DFT results

Crystal; Symmetry; Case; Theory; Remark; Result; measured
Pu2O2Te; P-3m1; -; MACE-MPA-0 (machine-learned potential); -; "modulus of rigidity (Hill average) 44.01 GPa; modulus of elasticity (Hill average) 113.7 GPa; C11 139.2 GPa; C12 68.99 GPa; C13 61.89 GPa; C33 152.0 GPa"; -
MnNiGa4; P4/mmm; -; PET-OMat-S (machine-learned potential); -; "modulus of rigidity (Hill average) 39.54 GPa; modulus of elasticity (Hill average) 104.7 GPa; C11 163.6 GPa; C12 47.24 GPa; C13 66.72 GPa; C33 216.7 GPa"; -
RbClF; I4/mmm; -; SevenNet-l3i5 (machine-learned potential); -; "modulus of rigidity (Hill average) 6.95 GPa; modulus of elasticity (Hill average) 18.41 GPa; C11 30.09 GPa; C12 11.33 GPa; C13 7.71 GPa; C33 44.05 GPa"; -
SrAgAs; Immm; -; r²SCAN; -; "modulus of rigidity (Hill average) 30.39 GPa; modulus of elasticity (Hill average) 76.40 GPa; relative energy E_rel (reference: P-6m2 structure) 107.3 meV atom⁻¹; νH 0.257; isotropic aggregate VP 3.961 km/s; shear sound speed (polycrystalline) 2.265 km/s"; -
WFe2AuN; P4/mmm; -; PET-OMat-S (machine-learned potential); not the ground state; "modulus of rigidity (Hill average) 75.35 GPa; modulus of elasticity (Hill average) 197.6 GPa; C11 237.6 GPa; C12 150.2 GPa; C13 91.42 GPa; C33 454.9 GPa"; -
InTlF6; R-3; -; PBEsol; -; "modulus of rigidity (Hill average) 15.99 GPa; modulus of elasticity (Hill average) 36.38 GPa; C11 31.48 GPa; C12 -3.74 GPa; C13 19.19 GPa"; -
Pd7Cu; I4/mmm; -; SevenNet-l3i5 (machine-learned potential); -; "modulus of rigidity (Hill average) 50.26 GPa; modulus of elasticity (Hill average) 136.3 GPa; C11 190.9 GPa; C12 142.3 GPa; C13 141.4 GPa; C33 189.8 GPa"; -
Au3CuIn2; P3m1; -; PET-OMat-S (machine-learned potential); -; "modulus of rigidity (Hill average) 9.96 GPa; modulus of elasticity (Hill average) 28.51 GPa; C11 72.65 GPa; C12 69.23 GPa; C13 92.27 GPa; C33 136.9 GPa"; -
chromium(IV) oxide; R3m; same cell size and shape as MoO2; r2SCAN+D3(BJ); doubtful: the result may have an error that comes from the set-up or the analysis; "modulus of rigidity (Hill average) 44.38 GPa; modulus of elasticity (Hill average) 98.20 GPa; C11 257.7 GPa; C12 68.36 GPa; C13 -13.16 GPa; C44 22.56 GPa"; -
SrLi2Cu; Cmcm; -; PBEsol; -; "modulus of rigidity (Hill average) 12.90 GPa; modulus of elasticity (Hill average) 32.58 GPa; νH 0.263; isotropic aggregate VP 3.699 km/s; shear sound speed (polycrystalline) 2.099 km/s; θD^el 242.9 K"; -
wurtzite ZnTe; P63mc; -; PET-MAD-S 1.6 (machine-learned potential); -; "modulus of rigidity (Hill average) 24.05 GPa; modulus of elasticity (Hill average) 61.62 GPa; C11 81.39 GPa; C12 33.19 GPa; C13 24.53 GPa; C33 95.07 GPa"; ZnTe (F-43m): shear modulus = 23.4 GPa, Young's modulus = 61.1 GPa
Ba4GeTeIBr; Imma; Imma configuration, 100% heteroatomic pairs; SevenNet-l3i5 (machine-learned potential); -; "modulus of rigidity (Hill average) 9.51 GPa; modulus of elasticity (Hill average) 24.89 GPa; highest Gamma-point phonon wavenumber of the calculated cell 109.1 1/cm; E − E(P2/m ordering) -4.404 meV atom⁻¹; νH 0.309; isotropic aggregate VP 2.750 km/s"; -
KBa2BiO5; Immm; -; SG4; -; "modulus of rigidity (Hill average) 26.07 GPa; modulus of elasticity (Hill average) 69.95 GPa; νH 0.342; isotropic aggregate VP 4.260 km/s; shear sound speed (polycrystalline) 2.089 km/s"; -
Co6Pt2FeNi; Amm2; -; EAM (force field); -; "modulus of rigidity (Hill average) 53.91 GPa; modulus of elasticity (Hill average) 147.9 GPa; νH 0.372; isotropic aggregate VP 4.658 km/s; shear sound speed (polycrystalline) 2.106 km/s; θD^el 311.2 K"; -
LaNiO2; P4/mmm; -; HISS; doubtful; "modulus of rigidity (Hill average) 69.76 GPa; modulus of elasticity (Hill average) 182.9 GPa; C11 319.5 GPa; C12 135.4 GPa; C13 69.35 GPa; C33 277.3 GPa"; -
YTi2Ir2; I4/mmm; -; PET-OMat-S (machine-learned potential); -; "modulus of rigidity (Hill average) 36.97 GPa; modulus of elasticity (Hill average) 102.2 GPa; C11 182.3 GPa; C12 120.1 GPa; C13 121.7 GPa; C33 209.0 GPa"; -
MoNi5; Cmmm; -; SevenNet-0 (machine-learned potential); -; "modulus of rigidity (Hill average) 65.35 GPa; modulus of elasticity (Hill average) 178.9 GPa; νH 0.369; isotropic aggregate VP 5.808 km/s; shear sound speed (polycrystalline) 2.646 km/s; θD^el 392.9 K"; -
Sr2UMgO6; Fm-3m; -; CHGNet 0.3.0 (machine-learned potential); -; "modulus of rigidity (Hill average) 43.92 GPa; modulus of elasticity (Hill average) 117.1 GPa; C11 185.9 GPa; C12 82.59 GPa; C44 39.40 GPa; νH 0.333"; -
PdPtB; Fdd2; -; PET-MAD-S 1.6 (machine-learned potential); -; "modulus of rigidity (Hill average) 39.07 GPa; modulus of elasticity (Hill average) 109.3 GPa; highest Gamma-point phonon wavenumber of the calculated cell 676.5 1/cm; E − E(Pmn21 ordering) -6.915 meV atom⁻¹; νH 0.398; isotropic aggregate VP 4.162 km/s"; -
CeNiSi; I41md; -; MACE-MPA-0 (machine-learned potential); -; "modulus of rigidity (Hill average) 23.59 GPa; modulus of elasticity (Hill average) 65.53 GPa; C11 131.3 GPa; C12 65.78 GPa; C13 89.45 GPa; C33 142.4 GPa"; -
Pt5Ni4Ag; P4/mmm; -; EAM (force field); -; "modulus of rigidity (Hill average) 53.51 GPa; modulus of elasticity (Hill average) 147.3 GPa; C11 296.9 GPa; C12 142.4 GPa; C13 176.7 GPa; C33 212.3 GPa"; -
NaZnCdInS4; P1; P1 configuration, 80% heteroatomic pairs; MACE-MPA-0 (machine-learned potential); -; "modulus of rigidity (Hill average) 13.76 GPa; modulus of elasticity (Hill average) 37.07 GPa; highest Gamma-point phonon wavenumber of the calculated cell 333.7 1/cm; E − E(Cm ordering) 4.062 meV atom⁻¹; νH 0.347; isotropic aggregate VP 3.995 km/s"; -
PdS2Br6; P-1; same cell size and shape as PdSe2Br6; r2SCAN+D3(BJ); -; "modulus of rigidity (Hill average) 3.89 GPa; modulus of elasticity (Hill average) 9.99 GPa; νH 0.284"; -
InAl4NP4; R3m; -; PET-OMat-S (machine-learned potential); -; "modulus of rigidity (Hill average) 29.99 GPa; modulus of elasticity (Hill average) 80.24 GPa; C11 112.0 GPa; C12 74.64 GPa; C13 47.93 GPa; C33 183.1 GPa"; -